{"compound": "ordered Sn0.2Ge0.4Si0.4", "space_group": "#8", "method": "LDA", "remark": "doubtful: it includes the strain energy of another functional's geometry", "formation energy from the elements [eV per atom]": 0.07}
{"compound": "MgO", "space_group": "Fm-3m", "system": "(110) surface, 6.0 Å film", "method": "PBE0@PBE", "theoretical VBM–CBM gap [eV]": 4.37, "experimental value": "bulk MgO (rock-salt, Fm-3m): band gap = 7.8 eV (approximate)"}
{"compound": "Ir2RuSi6", "space_group": "#164", "system": "v_Si^{0} center (next to 1 Ir, 3 Ru and 6 Si), 36 atoms per supercell, pure elements as reference", "method": "GGA-PBEsol", "ΔEf [eV]": 1.36}
{"compound": "Bi2Te3", "space_group": "R-3m", "system": "sheet, 1 layer", "method": "TPSS", "EA [eV]": 4.29, "experimental value": "Bi2Te3 (R-3m): electron affinity = 5.2 eV"}
{"compound": "NbSiC2", "space_group": "#186", "system": "O_i^{0} center, 32 atoms per supercell, pure elements as reference", "method": "r²SCAN", "ΔEf [eV]": -1.78}
{"compound": "delta-tungsten mononitride", "space_group": "#187", "system": "(11-20)-oriented surface, t_film = 8.5 Å", "method": "GGA-PBE", "work function Φ [eV]": 4.55, "experimental value": "WN (phase not stated): work function = 5 eV (capacitor top electrode material)"}
{"compound": "ZrRuP", "space_group": "P31m", "system": "neutral P vacancy (next to 6 Ru and 3 Zr), 27-atom cell", "method": "GGA-PBE", "density of states N(E) averaged over approximately EF ± 0.4 eV [states/eV per atom]": 0.479}
{"compound": "CrSe2", "system": "sheet", "method": "LDA", "work function Φ [eV]": 5.64}
{"compound": "TaTiGe2Si2", "space_group": "#5", "system": "(100)-oriented surface, t_film = 8.5 Å", "method": "PET-MAD-S 1.6 (machine-learned potential)", "surface energy [J m-2]": 1.79}
{"compound": "ordered Sc2In0.5Ga0.5", "space_group": "#187", "method": "MACE-MPA-0 (machine-learned potential)", "GH [GPa]": 40.95, "Young's modulus (Voigt–Reuss–Hill average) [GPa]": 102.3, "stiffness matrix element C11 [GPa]": 115.6, "stiffness matrix element C12 [GPa]": 54.84, "stiffness matrix element C13 [GPa]": 35.60, "stiffness matrix element C33 [GPa]": 129.7}
{"compound": "GaAlSc4N6", "space_group": "#65", "method": "revTPSS", "theoretical VBM–CBM gap [eV]": 0.36}
{"compound": "PtBaSb", "space_group": "#187", "system": "(11-20)-oriented surface, t_film = 4.5 Å", "method": "SevenNet-l3i5 (machine-learned potential)", "surface energy [J m-2]": 0.40}
{"compound": "Al2SbAs", "space_group": "P-4m2", "method": "PET-OMat-S+D3(BJ) (machine-learned potential)", "volume per atom [Å³ per atom]": 25.8}
{"compound": "AlScSb2", "space_group": "#160", "system": "(11-20)-oriented surface, t_film = 8.9 Å", "method": "PET-OMAD-S (machine-learned potential)", "remark": "doubtful: the cells may differ in a second way, such as a distortion that only some of them made, so their differences needn't come from the stated change", "surface energy [J m-2]": 0.32}
{"compound": "MoWC", "space_group": "#119", "method": "r²SCAN", "length of lattice vector a [Å]": 4.297, "unit-cell parameter c [Å]": 7.995}
{"compound": "NbTa2C3", "space_group": "#12", "method": "r2SCAN+rVV10", "density of states N(E) averaged over approximately EF ± 0.4 eV [states/eV per atom]": 0.302}
{"compound": "silicon(IV) oxide", "space_group": "#1", "system": "N_O center (site 3 of 8), substituted fraction x = 1/16", "method": "GGA-PBEsol", "total spin moment ms of the cell [μ_B]": 1, "maximum spin magnetic moment on a single atom [μ_B]": 0.290}
{"compound": "ordered W0.5Mo0.5Se2", "space_group": "#164", "method": "LDA", "theoretical largest Eg near the Fermi energy [eV]": 0.709, "theoretical gap between the highest occupied and lowest unoccupied levels [eV]": 0.709, "experimental value": "W0.5Mo0.5Se2 (monolayer, P63/mmc): optical gap = 1.65 eV (monolayer, 12 K, photoluminescence)"}
{"compound": "2H-tantalum disulphide", "system": "two-dimensional crystal, 3-layer-thick film", "method": "PBE+D3(BJ)", "cleavage energy Ecl [J m-2]": 0.55}
{"compound": "Sn2ZrGeSi2N8", "space_group": "#6", "method": "LDA", "me* [m_e]": 0.31}
{"compound": "Hf2SeS3", "system": "sheet", "method": "HSE", "EA [eV]": 4.97}
{"compound": "MoTiN2", "space_group": "#164", "system": "(10-10)-oriented surface, t_film = 9.7 Å", "method": "GGA-PBE", "density of states N(E) averaged over approximately EF ± 0.2 eV [states/eV per atom]": 0.436}
{"compound": "TiRuO4", "space_group": "P-421m", "system": "neutral O vacancy (next to 2 Ru and 1 Ti), 24-atom cell", "method": "GGA-PBE", "mean radial displacement of the defect's first coordination shell (positive outward) [Å]": 0.211, "maximum change in position of a host atom [Å]": 0.302}
{"compound": "PdPtSi", "space_group": "#216", "system": "(110)-oriented surface, t_film = 4.1 Å", "method": "PET-OMat-S (machine-learned potential)", "surface energy [J m-2]": 1.26}